DFT results

Task: estimate the PBEsol+DMFT result for CoNi7 [P-6m2].
Answer: largest lasting moment of a d shell in the paramagnet 1.258 μB, largest instantaneous moment of a d shell 1.749 μB and mass enhancement of the quasiparticles 2.385

Task: estimate the HSE06@PBE result for BaCd2P2 [P-3m1] (+1.5% biaxial strain in the (11-20) plane).
Answer: computed smallest direct gap 1.242 eV
As measured, unstrained BaCd2P2 (P-3m1) has a band gap of 1.51 eV (extrapolated with Varshni's formula, for 0 K, by photoluminescence).

Task: estimate the HSE06 result for CoAu2MgC [P4/mmm, #123].
Answer: computed band gap 0.0 eV

Task: estimate the r²SCAN result for GaIn3Se3S [R3m, #160] (remark: doubtful: it includes the strain energy of another functional's geometry).
Answer: formation energy -0.7 eV per atom

Task: estimate the HSE06 result for GeSi3C3Sn [P3m1, #156] (-3% uniaxial deformation along [0001], cell otherwise fixed).
Answer: computed band gap 0.0 eV

Task: estimate the PBEsol result for ordered Cs0.5Na0.5O [C2/c, #15].
Answer: hole mass (harmonic mean over directions) 2.369 m_e

Task: estimate the PBEsol result for L12 Co3Nb [Pm-3m, #221] (-1.6% strain applied along the [001] axis).
Answer: density of states within about 0.2 eV of the Fermi level 0.941 states/eV per atom, mean Fermi velocity 2.700 10⁵ m/s, energy relative to the unstrained cell 2.661 meV/atom and uniaxial stress, positive in tension -4.568 GPa

Task: estimate the PBEsol result for ordered LuW0.5Mo0.5 [P4mm, #99] (-2% (100) biaxial strain).
Answer: volume 20 Å³ per atom

Q: What does rev-vdW-DF2 give for Al4CoCu2 [P4/mmm, #123]?
A: The density of states within about 0.2 eV of the Fermi level is 0.419 states/eV per atom.

Task: estimate the HSE06 result for a sheet of Sn4Se3Te (remark: doubtful).
Answer: mean electron effective mass 0.10 electron masses

Q: What does LDA give for NaCl-type PuAs?
A: The density of states within about 0.2 eV of the Fermi level is 3.767 states/eV per atom, the mean Fermi velocity is 0.719 10⁵ m/s, the spin polarisation near the Fermi level is 96.96 %, the shear modulus (Hill average) is 51.83 GPa, the Young's modulus (Hill average) is 130.6 GPa and the elastic constant C11 is 249.5 GPa.

Q: What does r²SCAN give for CuIn2AsSe2 [I-4m2]?
A: The formation energy is -0.5 eV per atom.

Q: What does PET-OMAD-S (machine-learned potential) give for Pd4YBa [F-43m, #216]?
A: The lowest optical phonon at the zone centre (negative if imaginary) is 53.57 cm⁻¹.

Task: estimate the PBEsol result for GeSe2 [P41212, #92].
Answer: mean electron effective mass 0.56 electron masses

Q: What does PET-OMat-S (machine-learned potential) give for Sr2N2S [C2/c, #15]?
A: The bulk modulus is 47 GPa.

Task: estimate the Stillinger-Weber (force field) result for Cd3Zn2Se3Te2 [R3m, #160].
Answer: shear modulus (Hill average) 24.67 GPa, Young's modulus (Hill average) 64.07 GPa, elastic constant C11 88.72 GPa, elastic constant C12 36.69 GPa, elastic constant C13 33.76 GPa and elastic constant C33 91.46 GPa

Task: estimate the HSE06 result for In3HgSr [I4mm, #107] (in the SrCuIn3 lattice).
Answer: computed band gap 0.0 eV

Task: estimate the B3LYP result for Ag3CeSb2 [P-3m1, #164].
Answer: largest spin moment on one atom 0.996 μB

Task: estimate the MACE-MPA-0 (machine-learned potential) result for Pd2PTe3 [P-3m1, #164].
Answer: formation energy -0.2 eV per atom

Task: estimate the r2SCAN+D3(BJ) result for C2H3N [P21/c, #14] (pressurized to 3 GPa).
Answer: lattice constant a 3.620 Å, lattice constant b 7.600 Å, lattice constant c 7.270 Å, density 1.373 g/cm³, mean distance to the nearest neighbour 1.110 Å and shortest distance from C to its first shell of neighbours 1.087 Å
Experiment gives C2H3N (P21/c) a = 4.102, b = 8.244, c = 7.97 Å (single crystal, 201 K, single-crystal X-ray diffraction, on the paper's own axes).

Task: estimate the PBEsol result for Al5InAg [P4/mmm, #123] (remark: without LO-TO splitting).
Answer: highest zone-center phonon frequency 280 cm⁻¹

Q: What does PBEsol+D3(BJ) give for C6H5N3OS [P21, #4] (pressurized to 4 GPa)?
A: The volume is 8 Å³ per atom.
In the lab, C6H5N3OS (P21) at ambient pressure shows a volume of 10.86 Å³/atom (diffraction).

Q: What does PBEsol give for TaO [P4/nmm, #129]?
A: The density of states within about 0.2 eV of the Fermi level is 0.611 states/eV per atom and the mean Fermi velocity is 4.020 10⁵ m/s.

Task: estimate the WC result for AuRh3 [Pm-3m, #221] (in the Pt3Au lattice).
Answer: computed band gap 0.0 eV

Task: estimate the PBEsol result for rock-salt InTe (+1% strain applied along the [110] axis).
Answer: density of states within about 0.2 eV of the Fermi level 0.463 states/eV per atom, mean Fermi velocity 10.06 10⁵ m/s, energy relative to the unstrained cell 0.389 meV/atom and uniaxial stress, positive in tension 0.419 GPa

Q: What does r²SCAN give for Cd3Be2SSe4 [I-4m2, #119]?
A: The shear modulus (Hill average) is 23.37 GPa, the Young's modulus (Hill average) is 62.46 GPa, the elastic constant C11 is 98.51 GPa, the elastic constant C12 is 32.58 GPa and the elastic constant C13 is 53.84 GPa.

Q: What does MACE-MPA-0 (machine-learned potential) give for VSrB4 [P6/mmm, #191]?
A: The volume is 10 Å³ per atom.

Q: What does evGW0@r2SCAN give for GaMgF5 [C2/c, #15]?
A: The computed smallest direct gap is 10.55 eV.

Q: What does PET-OMAD-S (machine-learned potential) give for PtV2Ta6 [Immm, #71]?
A: The shear modulus (Hill average) is 56.38 GPa, the Young's modulus (Hill average) is 154.4 GPa, the Poisson's ratio (Hill average) is 0.369, the longitudinal speed of sound in a polycrystal is 4.175 km/s, the transverse speed of sound in a polycrystal is 1.902 km/s and the elastic Debye temperature is 251.4 K.

Task: estimate the rVV10 result for C4H20B4Cl2P2O6 [P-1, #2] (remark: doubtful).
Answer: hole mass (harmonic mean over directions) 3.765 m_e

Q: What does SevenNet-0 (machine-learned potential) give for Ba4Co2AuZn [P-6m2]?
A: The volume is 39 Å³ per atom.

Task: estimate the PET-OMAD-S+D3(BJ) (machine-learned potential) result for ScCuSe2 [P3m1, #156].
Answer: elastic constant C44 22.52 GPa, Poisson's ratio (Hill average) 0.347, longitudinal speed of sound in a polycrystal 4.734 km/s, transverse speed of sound in a polycrystal 2.289 km/s and elastic Debye temperature 284.8 K